DFT results

When WSnS2Se2 (P-3m1) is calculated with vdW-DF2, the formation energy is -0.3 eV/atom.

We ran v2-sregTM on BaB2PbO6 (R-3) and found that its mean electron effective mass is 0.81 m_e.

When C15b Laves phase SnCu$_4$Mg (+1% (001) biaxial strain) is calculated with HSE06, the calculated band gap is 0.0 eV.

In experiments on In2CaO4 (orthorhombic, Pnma), the band gap is 3.88 eV (powder, diffuse reflectance). When orthorhombic In$_2$CaO$_4$ (Cmcm) is calculated with HSE06, the calculated smallest direct gap is 3.324 eV.

We ran HSE06 on orthorhombic NbTi$_2$ (Cmcm) and found that its formation energy is 0.1 eV/atom.

We ran PET-MAD-S 1.6 (machine-learned potential) on Sc4Ru (I4/m) and found that its shear modulus (Hill average) is 26.39 GPa, its Young's modulus (Hill average) is 69.70 GPa, its elastic constant C11 is 91.53 GPa, its elastic constant C12 is 48.56 GPa, its elastic constant C13 is 37.25 GPa and its elastic constant C33 is 165.5 GPa.

When tetragonal CaO (P4$_2$/mnm) is calculated with GGA-PBEsol, the lowest optical phonon at the zone centre (negative if imaginary) is 71.72 cm⁻¹.

We ran HSE06 on cubic SnRhZrLi (F$\bar{4}$3m) (-2.25% equibiaxial strain in (001), other strain components zero) and found that its calculated band gap is 1.9 eV.

We ran GGA-PBEsol on orthorhombic LaMgNO (Pmc2$_1$) and found that its lowest optical phonon at the zone centre (negative if imaginary) is 88.11 cm⁻¹.

We ran r²SCAN on rhombohedral MgCd$_4$Se$_2$Te$_3$ (R3m) and found that its hole mass (harmonic mean over directions) is 0.295 m_e.

We ran GGA-PBEsol on cubic ZnIrBa$_2$O$_6$ (Fm$\bar{3}$m) (P = 6 GPa) (remark: not the ground state) and found that its lowest optical phonon at the zone centre (negative if imaginary) is 114.6 cm⁻¹.

We ran GGA-PBEsol on YZrZn2 (P4/mmm) and found that its bulk modulus is 88 GPa.

We ran GGA-PBEsol on tetragonal RuNbTa (I4mm) and found that its volume is 16 Å³/atom.

When rhombohedral Al$_3$InBSb$_5$ (R3m) is calculated with optB88-vdW, the density of states within about 0.2 eV of the Fermi level is 0.046 states/eV per atom.

When Ba2CoO3 (Immm) is calculated with rigid-ion Morse (force field) (remark: doubtful: it relaxed to a cell whose proportions differ from the given one's by over 8%), the volume is 18 Å³/atom.

Measurements on unstrained SnPt (P63/mmc) find a volume of 19.81 Å³/atom (diffraction). We ran r²SCAN on niggliite (SnPt) (+1.6% (11$\bar{2}$0) biaxial strain) and found that its volume is 21 Å³/atom.

We ran LMBJ on cubic WK$_2$O$_4$ (Fd$\bar{3}$m) (remark: doubtful) and found that its mean electron effective mass is 4.91 m_e.

When rhombohedral Rb$_4$SeTe (R$\bar{3}$m) (-3.6% equibiaxial strain in (11$\bar{2}$0), other strain components zero) is calculated with evGW0@r2SCAN, the calculated smallest direct gap is 3.849 eV.

We ran PET-MAD-S 1.6 (machine-learned potential) on tetragonal Al$_2$Cu$_2$Pd$_2$TiHf (P$\bar{4}$m2) and found that its volume is 15 Å³/atom.

When orthorhombic Zn$_3$CdS$_4$ (Amm2) (+1.6% (001) biaxial strain) is calculated with GGA-PBEsol, the volume is 21 Å³/atom.

When Sn5C (P3m1) is calculated with GGA-PBEsol, the density of states within about 0.2 eV of the Fermi level is 0.302 states/eV per atom, the Drude plasma energy (mean over directions) is 2.678 eV, the Drude plasma energy (in the basal plane) is 2.942 eV, the Drude plasma energy (along c) is 2.050 eV, the resistivity times mean free path, ρλ (mean over directions) is 39.38 10⁻¹⁶ Ω m² and the resistivity times mean free path, ρλ (in the basal plane) is 33.30 10⁻¹⁶ Ω m².

When monoclinic PbNiZr$_2$ (P2$_1$/m) is calculated with HSE06, the lowest optical phonon at the zone centre (negative if imaginary) is 42.03 cm⁻¹.

We ran r²SCAN on triclinic InScRb$_2$I$_4$Br$_2$ (P$\bar{1}$) and found that its lattice constant a is 7.777 Å, its lattice constant b is 8.205 Å, its lattice constant c is 8.507 Å, its density is 3.932 g/cm³ and its mean distance to the nearest neighbour is 2.982 Å.

We ran LDA on tetragonal InNaSi (P4/nmm) (in the unit cell of NaAlSi) and found that its density of states within about 0.2 eV of the Fermi level is 0.242 states/eV per atom.